DFT results

When C1 N2 Zn1 (Fdd2, No. 43) is calculated with HSE06, the theoretical least direct gap is 5.86 eV.
We ran HSE06 on Rh2TaSbO8 (Cmm2) and found that its theoretical least direct gap is 2.66 eV.
We ran HSE06 on matlockite-type PbBrF and found that its theoretical least direct gap is 3.59 eV, its density is 7.32 g/cm³ and its energy above competing phases is -18 meV/atom.
We ran HSE06 on Li1 Rh1 Se2 (P-3m1, No. 164) and found that its theoretical least direct gap is 1.54 eV.
We ran HSE06 on ordered Hg0.8Cd0.2O (C2, No. 5) and found that its theoretical least direct gap is 2.27 eV.
We ran r2SCANh on Al1 La3 O6 (Cmc21, No. 36) and found that its theoretical least direct gap is 5.63 eV, its density is 5.79 g/cm³ and its energy above competing phases is 23 meV/atom.
We ran HSE06 on Na2 Pd1 S2 (Cmc21, No. 36) and found that its theoretical least direct gap is 2.61 eV.
When Cs1 O6 Ta1 Te1 (Imma, No. 74) is calculated with HSE06, the theoretical least direct gap is 4.51 eV.
When Ce1 O4 Po1 (P4/mmm, No. 123) is calculated with HSE06, the theoretical least direct gap is 2.46 eV.
We ran PBE on Ca1 O4 S1 (P6422, No. 181) and found that its theoretical least direct gap is 5.67 eV.
When Ag2 Bi1 La1 Te4 (P2/m, No. 10) is calculated with HSE06, the theoretical least direct gap is 0.80 eV.
When hieratite (K2SiF6) is calculated with PBE0, the theoretical least direct gap is 10.38 eV, the density is 2.66 g/cm³ and the energy above competing phases is -64 meV/atom. Experimentally, it has an optical gap of 9.6 eV (powder, 7.3 K, exciton peak in synchrotron VUV luminescence excitation spectrum) and a density of 2.665 g/cm³ (hieratite, synthetic).
When Cs1 I1 O3 (Pmn21, No. 31) is calculated with r2SCAN, the theoretical least direct gap is 3.43 eV. Experiment gives Cs1 I1 O3 (R3m) a band gap of 4.2 eV (powder).
We ran HSE06 on Li1 O2 Tl1 (P3m1, No. 156) and found that its theoretical least direct gap is 2.25 eV.
When Hf1 Os1 Ru1 Si1 (F-43m, No. 216) is calculated with HSE06, the theoretical least direct gap is 1.34 eV.
We ran r2SCAN+U on Li1 Mn1 O4 P1 (P21/c, No. 14) and found that its theoretical least direct gap is 4.19 eV.
We ran r2SCAN+U on CaMn(CO3)2 (P21/c) and found that its theoretical least direct gap is 4.51 eV.
We ran PBE on Cs6 Ga1 Sb3 (P21/m, No. 11) and found that its theoretical least direct gap is 0.53 eV.
We ran HSE06 on AlRhSe3 (Pna21) and found that its theoretical least direct gap is 1.24 eV.
We ran HSE06 on Ca1 F4 Hg1 (I41/amd, No. 141) and found that its theoretical least direct gap is 4.48 eV.
We ran HSE06 on Sr2GeSe4 (Ama2) and found that its theoretical least direct gap is 2.71 eV. When it is measured, the band gap is 2.0 eV (optical).
When Mg4Hg2CdF12 (P-31m) is calculated with HSE06, the theoretical least direct gap is 4.69 eV.
We ran HSE06 on Cs3 Hg1 K1 Se3 (P31c, No. 159) and found that its theoretical least direct gap is 2.57 eV.
When Ga1 H3 (P21/c, No. 14) is calculated with r2SCAN+D4, the theoretical least direct gap is 4.92 eV.
We ran r2SCAN on Bi1 F6 K1 (R-3, No. 148) (no spin) and found that its theoretical least direct gap is 4.13 eV.
We ran r2SCAN+D4 on Br5 H1 N1 P1 (Cm, No. 8) and found that its theoretical least direct gap is 2.57 eV.
When Cd1 Pb1 Se4 Tl2 (I222, No. 23) is calculated with HSE06, the theoretical least direct gap is 0.25 eV.
When F6 Mg1 Ti1 (R-3, No. 148) is calculated with r2SCAN+U, the theoretical least direct gap is 5.44 eV.
When Br2 Ca1 Cu2 Te1 (P21/c, No. 14) is calculated with HSEsol, the theoretical least direct gap is 1.21 eV, the theoretical band gap with spin-orbit coupling is 0.41 eV, the density is 4.68 g/cm³ and the energy above competing phases is 2 meV/atom.
We ran HSE06 on Cs5 F15 Pb3 (P63mc, No. 186) and found that its theoretical least direct gap is 3.28 eV.
We ran HSE06 on Cu1 Ni1 O6 Te2 (P21/m, No. 11) and found that its theoretical least direct gap is 2.71 eV and its density is 6.54 g/cm³.
We ran r2SCANh on trechmannite AgAsS2 and found that its theoretical least direct gap is 2.50 eV, its density is 4.63 g/cm³ and its energy above competing phases is -11 meV/atom. In the lab, it shows a density of 4.77 g/cm³ (trechmannite, synthetic, X-ray density). In the lab, AgAsS2 (phase not stated) shows a smallest direct gap of 2.14 eV (293 K, photoconductivity spectral maximum).